Calculated properties

monoclinic SnZrSiO$_{6}$ (P2, no. 3) by PBE -> volume 20.7 A^3/atom
orthorhombic ZrHf$_{3}$O$_{8}$ (C222, no. 21), +2% biaxial strain in (010), no Poisson relaxation by PBEsol -> electron effective mass m* 0.62 m_e
trigonal CdBe$_{2}$N$_{2}$ (P$\bar{3}$m1, no. 164) by PBEsol -> electron effective mass m* 0.22 m_e
orthorhombic AlB$_{3}$N$_{4}$ (Imm2, no. 44) by r2SCAN -> calculated energy gap 2.95 eV
tetragonal Pb$_{2}$HfTiO$_{6}$ (P4mm, no. 99) by PBE+U -> electron effective mass m* 0.31 m_e
orthorhombic ZrTiO$_{4}$ (Pmn2$_{1}$, no. 31), (001) in-plane biaxial strain of +2% by PBEsol (remark: doubtful) -> hole effective mass m$_{h}$* harmonically averaged over directions 2.487 m_e
monoclinic Pd$_{4}$GeSi$_{3}$ (Pm, no. 6) by PBEsol -> volume 14.9 A^3/atom
WMoS$_{4}$, 2D sheet, uniaxially strained in-plane by +0.75%, normal to a shortest lattice vector by HSE06@PBE -> calculated energy gap 2.37 eV
4H-Ge (P6$_{3}$/mmc, no. 194), (0001) in-plane biaxial strain of +3% by PBEsol -> energy relative to the unstrained structure 19.20 meV atom⁻¹, average in-plane stress (σ$_{xx}$ + σ$_{yy}$)/2 (tensile > 0) 4.265 GPa
trigonal K$_{2}$RhF$_{6}$ (P$\bar{3}$m1, no. 164) by PBEsol -> volume 14.6 A^3/atom
monoclinic Pt$_{2}$ZnCoO$_{4}$ (P2/m, no. 10) by PBEsol (remark: doubtful: the average over energy may be far from the value at the Fermi level itself, and can even change the other way) -> mean density of states in a window of roughly ±0.2 eV centred on E$_{F}$ 0.591 states/eV per atom
monoclinic AgCuAl$_{2}$ (Cm, no. 8) by PBEsol -> mean density of states in a window of roughly ±0.2 eV centred on E$_{F}$ 0.327 states/eV per atom, mean Fermi velocity ⟨v$_{F}$⟩ 9.869 10⁵ m/s
ZnSe by PBEsol (remark: without LO-TO splitting) -> highest Γ-point phonon frequency 210 cm⁻¹ [measured: highest zone-centre phonon = 205 cm⁻¹ (zinc blende, powder, 300 K, Raman scattering)]
trigonal Sr$_{2}$PbMgNb$_{2}$O$_{9}$ (P$\bar{3}$m1, no. 164), pressure: 5 GPa by PBE -> lattice parameter along the a axis 5.658 Å, cell length c 6.930 Å, density ρ 6.366 g cm⁻³, mean NN distance 2.131 Å, shortest Mg–neighbor distance in the first coordination shell 2.031 Å, distance from Mg to its farthest first-shell neighbor 2.031 Å
trigonal In$_{2}$Ga$_{3}$AlSb$_{6}$ (P3m1, no. 156) by SevenNet-0 (machine-learned potential) (remark: without LO-TO splitting) -> highest Γ-point phonon frequency 277 cm⁻¹
GeSSe, sheet by LDA -> workfunction 5.75 eV
high quartz (SiO$_{2}$), (10$\bar{1}$0) in-plane biaxial strain of -1.5% by GLLB-SC (remark: doubtful) -> hole effective mass m$_{h}$* harmonically averaged over directions 3.141 m_e
trigonal Ti$_{2}$Pt$_{3}$Se$_{10}$ (P$\bar{3}$m1, no. 164), (0001) in-plane biaxial strain of +1.2% by GFN1-xTB (tight binding) -> mean density of states in a window of roughly ±0.4 eV centred on E$_{F}$ 0.841 states/eV per atom, energy relative to the unstrained structure 1.202 meV atom⁻¹, average in-plane stress (σ$_{xx}$ + σ$_{yy}$)/2 (tensile > 0) 0.995 GPa
cubic BaSnO$_{3}$ (Pm$\bar{3}$m, no. 221) by optB88-vdW -> calculated energy gap 0.27 eV [measured: band gap = 2.99 eV (cubic perovskite, single crystal, 298 K, indirect, melt-grown, undoped, optical absorption)]
InSe (I4/mcm) by PBE -> volume 28.9 A^3/atom
monoclinic Si$_{2}$GeN$_{4}$ (P2$_{1}$/m, no. 11), under uniaxial strain of -2% in the [100] direction by PBE (remark: doubtful: it includes the strain energy of another functional's geometry) -> energy relative to the unstrained structure 8.392 meV atom⁻¹
monoclinic Ga$_{3}$Al$_{2}$BN$_{6}$ (Cm, no. 8), pressure: 6 GPa by PBEsol -> calculated smallest direct gap 3.148 eV
TiV (P-6m2) by PBEsol -> volume 14.9 A^3/atom
orthorhombic HfMoCo$_{2}$Si$_{2}$ (Pmc2$_{1}$, no. 26), (001) in-plane biaxial strain of +1.5% by PBE -> mean density of states in a window of roughly ±0.4 eV centred on E$_{F}$ 0.613 states/eV per atom, energy relative to the unstrained structure 6.789 meV atom⁻¹, average in-plane stress (σ$_{xx}$ + σ$_{yy}$)/2 (tensile > 0) 5.281 GPa